r2SCAN+rVV10 gives a (102)-oriented surface of Mn$_{2}$VO$_{5}$ (manganese vanadium oxide) (space group #62) an E$_{vac}$ − E$_{F}$ of 5.41 eV. r2SCAN meta-GGA gives a (110)-oriented surface of cerium hexaboride (space group #221) an E$_{vac}$ − E$_{F}$ of 3.55 eV. Measurements on the (110) surface of CeB6 (Pm-3m) find a work function of 2.64 eV (single crystal, (110) face, thermionic emission). r2SCAN+rVV10 gives the (100) surface of La4Bi3Te (space group I4/mmm) an E$_{vac}$ − E$_{F}$ of 3.30 eV. r2SCAN meta-GGA gives a (100)-oriented surface of intermetallic Ru$_{5}$Ir$_{4}$ (space group #139) an E$_{vac}$ − E$_{F}$ of 4.75 eV.